DFT results

Q: What does PBE+U give for NaVSeO4 [P-3m1, trigonal]?
A: The largest single-site spin moment (m_max) is 2.700 μB.

Task: estimate the PBE+D3(BJ) result for Zr3STe5 [P3m1, trigonal] (-3% biaxial strain in the (0001) plane).
Answer: lattice strain Δd/d0 of the (0001) planes 1.706 %

Q: What does HSE06 hybrid DFT give for tetragonal zircon BiVO4 [I41/amd] (at 3 GPa)?
A: The calculated E_gap is 3.52 eV.

Q: What does r2SCAN meta-GGA give for MgSnSiO5 [Amm2]?
A: The calculated Eg (direct) is 3.290 eV.

Q: What does DFT (PBE) give for NbC [Fm-3m] (on the lattice of HfC)?
A: The bulk modulus B is 198 GPa.
In the lab, NbC (Fm-3m) shows a bulk modulus of 281 GPa (powder, synchrotron X-ray diffraction in a diamond anvil cell to 38 GPa).

Task: estimate the HSE06@PBE result for sinoite (disilicon dinitride oxide) (+1% uniaxial strain along [001]).
Answer: calculated Eg (direct) 6.325 eV

Task: estimate the DFT (PBE) result for a sheet of WMo3O12 (+1% biaxial strain in its plane).
Answer: directionally averaged hole effective mass (harmonic mean) 1.283 m_e, strain energy Es -0.004 meV per atom and mean in-plane 2D stress (positive = tensile) 1.290 N/m

Q: What does DFT-LDA give for WMo3S3Te5 [Pm, monoclinic] (at 1 GPa)?
A: The directionally averaged hole effective mass (harmonic mean) is 2.003 m_e.